Calculated properties

Crystal  Space group  System  Method  Result  experiment
Cd2S2SeZn  Cmc21  -  DFT-HSE06  computed direct band gap 2.263 eV  -
AlCo2Ti  P4/mmm  -  MACE-MPA-0 (machine-learned potential)  E_form -0.5 eV/atom  AlCo2Ti (Fm-3m): formation enthalpy -220 kJ/mol, or -0.57 eV/atom (powder, 298 K, high-temperature direct synthesis calorimetry)
Cd2Zn2S3Te  R3m  -  SevenNet-l3i5 (machine-learned potential)  isotropic shear modulus μ (Hill approximation) 14.91 GPa; Young's modulus (Voigt–Reuss–Hill average) 40.82 GPa; second-order elastic constant C11 68.99 GPa; second-order elastic constant C12 38.43 GPa; second-order elastic constant C13 39.65 GPa; second-order elastic constant C33 102.0 GPa  -
La3Mg3PdPt2  P-62m  -  DFT-r2SCAN  E_form -0.9 eV/atom  -
SrPbSn2O6  I-42m  +3% biaxial strain in the (100) plane, other dimensions held  PET-MAD-S 1.6 (machine-learned potential)  energy difference ΔE with respect to the unstrained lattice 26.28 meV per atom; avg. in-plane stress (+ = tension) 9.758 GPa  -
HfN3NbZr  P3m1  -  DFT-HSE06  electronic density of states near the Fermi level (within about 0.2 eV) 0.279 states/eV per atom  -
CuSSb  Pmn21  -  r²SCAN-L  electronic density of states near the Fermi level (within about 0.2 eV) 0.360 states/eV per atom  -
Br6GeMn2  P-31c  -  DFT-HSE06  total magnetic moment per atom 1.1 μB per atom  -